First-principles data

Within DFT-LDA, beta1-Cu3Al (Fm-3m) (+2% biaxial strain in the (111) plane) (remark: without LO-TO splitting) is found to have a highest Γ-point phonon frequency of 332 cm^-1.
Mo4GaGe (P4/mmm, tetragonal) was studied in DFT (PBEsol) (remark: without LO-TO splitting), where its highest Γ-point phonon frequency equals 242 cm^-1.
When NbS2 (3-layer polytype, R3m) at ambient pressure is measured, the highest zone-centre phonon is 450 cm⁻¹ (Raman spectroscopy). Within GFN1-xTB (tight binding), NbS2 (niobium disulphide) (R-3m, rhombohedral) (external pressure of 1 GPa) (remark: without LO-TO splitting) is found to have a highest Γ-point phonon frequency of 363 cm^-1.
Cd4SnS5 (I4/mmm) was studied in PET-OMat-S (machine-learned potential) (remark: without LO-TO splitting), where its highest Γ-point phonon frequency equals 248 cm^-1.